Calculated properties

Within GGA-PBEsol, chalcopyrite LiGaSe$_2$ is found to have a hole mass (harmonic mean over directions) of 0.429 m_e, a shear modulus (Hill average) of 17.03 GPa, a Young's modulus (Hill average) of 44.56 GPa, an elastic constant C11 of 54.37 GPa and an elastic constant C12 of 25.73 GPa. Within GGA-PBEsol, TaAs in I41md is found to have a shear modulus (Hill average) of 99.78 GPa, a Young's modulus (Hill average) of 255.0 GPa, an elastic constant C11 of 308.1 GPa, an elastic constant C12 of 168.7 GPa, an elastic constant C13 of 132.5 GPa and an elastic constant C33 of 255.9 GPa. In experiments on TiZn3 (Pm-3m), the volume is 15.20 Å³/atom (diffraction). TiZn$_3$ in Fm$\bar{3}$m, cubic was studied in GGA-PBEsol, where its volume equals 14.1 Å³ per atom. LaCuSe$_2$ in R$\bar{3}$m, rhombohedral was studied in r²SCAN, where its calculated smallest direct gap equals 2.503 eV. GaSb-I ([001] axis strained uniaxially by +2%) was studied in GGA-PBEsol, where its volume equals 28.7 Å³ per atom. When unstrained ZnO (P63mc) is measured, the transverse speed of sound is 2.84 km/s (293 K). When unstrained ZnO (zincite, P63mc) is measured, the longitudinal speed of sound is 6.4 km/s and the Debye temperature is 410 K (from elastic constants). Within GGA-PBEsol, wurtzite ZnO in P63mc (+2% biaxial strain in the (0001) plane) is found to have a longitudinal speed of sound in a polycrystal of 5.785 km/s, a transverse speed of sound in a polycrystal of 2.692 km/s and an elastic Debye temperature of 394.1 K. As measured, unstrained MgAg (Pm-3m) has a resistivity of 4.873 μΩ cm. β′-MgAg ((110) plane strained biaxially by +2.4%) was studied in GGA-PBEsol, where its resistivity at 300 K equals 4.3 μΩ cm. Within SevenNet-l3i5 (machine-learned potential), bcc Na (sheared by +4.5% between the [110] and [001] axes) is found to have an energy relative to the unstrained cell of 1.000 meV/atom and a shear stress of 0.195 GPa. Within r²SCAN, MgZn$_2$S$_2$Te in P3m1, trigonal is found to have a mean electron effective mass of 0.20 electron masses. Within PET-OMAD-S (machine-learned potential), Hf$_3$ScN$_4$ in Pm$\bar{3}$m, cubic is found to have a transverse speed of sound in a polycrystal of 3.787 km/s and an elastic Debye temperature of 556.2 K. BeAlNi$_2$ in Fm$\bar{3}$m, cubic was studied in GGA-PBE, where its volume equals 10.7 Å³ per atom. Within LDA, D03 Cu$_3$Sb is found to have a volume of 13.9 Å³ per atom. Within GGA-PBEsol, Y$_3$LuNi$_4$Sb$_4$ in P$\bar{4}$3m, cubic is found to have a bulk modulus of 103 GPa. Experiment gives RbTlO2 (R-3m) a = 3.458, c = 19.14 Å (CsCl2I type). RbTlO$_2$ in R$\bar{3}$m, rhombohedral was studied in GGA-PBEsol, where its density equals 8.023 g/cm³, its mean distance to the nearest neighbour equals 2.456 Å, its lattice constant a equals 3.484 Å, its lattice constant c equals 19.01 Å and its mean distance from the Rb site to its 6 nearest neighbours equals 2.828 Å. ScGa$_2$AlN$_4$ in P$\bar{4}$m2, tetragonal was studied in GGA-PBEsol, where its density equals 4.694 g/cm³, its mean distance to the nearest neighbour equals 1.955 Å, its lattice constant a equals 3.224 Å, its lattice constant c equals 9.101 Å and its mean distance from the Sc site to its 4 nearest neighbours equals 2.062 Å. When unstrained NaBr (NaCl structure, Fm-3m) is measured, the band gap is 7.5 eV (approximate value). Within HSE, rock-salt NaBr in Fm$\bar{3}$m, cubic ((110) in-plane biaxial strain of -1.5%, no out-of-plane cell relaxation) is found to have a calculated band gap of 5.34 eV. Experiment gives AlAs (F-43m) a volume of 22.67 Å³/atom (diffraction). zinc-blende AlAs in F-43m was studied in GGA-PBE, where its volume equals 23.9 Å³ per atom. Within PET-MAD-S 1.6 (machine-learned potential), full-Heusler LiPd$_2$Ge ([001] axis strained uniaxially by -1%) (remark: without LO-TO splitting) is found to have a highest zone-center phonon frequency of 395 cm⁻¹. Measurements on unstrained BP (F-43m) find a thermal conductivity of 350 W/(m K) (300 K). Measurements on unstrained BP (cubic, F-43m) find a thermal conductivity of 500 W/(m K) (298 K). wurtzite BP in P6$_3$mc, hexagonal ((0001) plane strained biaxially by +2%) was studied in PET-OMAD-S (machine-learned potential), where its lowest optical phonon at the zone centre (negative if imaginary) equals 187.7 cm⁻¹, its mean lattice thermal conductivity at 300 K equals 349.9 W/(m K), its lattice thermal conductivity across the c axis at 300 K equals 363.4 W/(m K), its lattice thermal conductivity along the c axis at 300 K equals 323.1 W/(m K) and its mean lattice thermal conductivity at 300 K with a single isotope of each element equals 375.4 W/(m K). MgCu$_2$Ge in Fm$\bar{3}$m, cubic was studied in PET-OMat-S (machine-learned potential), where its formation energy equals -0.03 eV per atom. Within r²SCAN, delafossite PtCoO$_2$ is found to have a Drude plasma energy (mean over directions) of 4.910 eV, a Drude plasma energy (in the basal plane) of 6.013 eV, a Drude plasma energy (along c) of 0.120 eV, a resistivity times mean free path, ρλ (mean over directions) of 22.09 10⁻¹⁶ Ω m², a resistivity times mean free path, ρλ (in the basal plane) of 14.73 10⁻¹⁶ Ω m² and a resistivity times mean free path, ρλ (along c) of 37290 10⁻¹⁶ Ω m². Within GGA-PBEsol, Rb$_4$ICl$_3$ in Pm$\bar{3}$m, cubic is found to have a calculated band gap of 4.32 eV. When LaZn5 (P6/mmm) is measured, the volume is 18.36 Å³/atom (296 K, diffraction). Within LDA, LaZn$_5$ in P6/mmm, hexagonal is found to have a volume of 16.7 Å³ per atom. In the lab, unstrained ZrAs (P63/mmc) shows a = 3.805 Å (powder X-ray diffraction). TiP-type ZrAs in P6$_3$/mmc, hexagonal ((0001) plane strained biaxially by +1.2%) was studied in GGA-PBEsol, where its lattice constant a equals 3.826 Å, its lattice constant c equals 12.69 Å, its density equals 6.859 g/cm³, its mean distance to the nearest neighbour equals 2.688 Å, its shortest distance from Zr to its first shell of neighbours equals 2.655 Å and its longest distance from Zr to its first shell of neighbours equals 2.787 Å. KF in Fm-3m was studied in GGA-PBEsol (remark: doubtful), where its hole mass (harmonic mean over directions) equals 2.635 m_e. Within rSCAN, MoVC$_2$ in P$\bar{3}$m1, trigonal is found to have a volume of 9.9 Å³ per atom. Experimentally, unstrained PbTiO3 (tetragonal, P4mm) has a highest zone-centre phonon of 794 cm⁻¹ (single crystal, A1(LO3) mode, Raman). Within GGA-PBEsol, PbTiO$_3$ in P4mm, tetragonal ((001) plane strained biaxially by +3%) (remark: without LO-TO splitting) is found to have a highest zone-center phonon frequency of 590 cm⁻¹. Within PET-OMAD-S (machine-learned potential), ZrS in P-6m2 (on the lattice of TiS) (remark: without LO-TO splitting) is found to have a highest zone-center phonon frequency of 483 cm⁻¹. Ru$_3$Pt in P$\bar{6}$m2, hexagonal was studied in r²SCAN, where its density of states within about 0.2 eV of the Fermi level equals 0.781 states/eV per atom and its mean Fermi velocity equals 5.211 10⁵ m/s. zinc-blende CdTe in F-43m (+2.4% uniaxial strain along [110], other dimensions held) was studied in PBEsol+D3, where its energy relative to the unstrained cell equals 3.825 meV/atom and its uniaxial stress, positive in tension equals 1.559 GPa. Li$_2$Zn$_2$PN in P$\bar{4}$m2, tetragonal was studied in PET-OMAD-S (machine-learned potential) (remark: doubtful: the cell and its end members may not have kept one structure), where its energy of mixing from LiZnP and LiZnN in the F-43m structure equals 108.8 meV/atom. When unstrained BAs (zinc blende, F-43m) is measured, the highest zone-centre phonon is 698 cm⁻¹ (single crystal, 294 K, Raman spectroscopy). c-BAs (+3.6% uniaxial deformation along [111], cell otherwise fixed) was studied in GGA-PBEsol (remark: without LO-TO splitting), where its highest zone-center phonon frequency equals 679 cm⁻¹.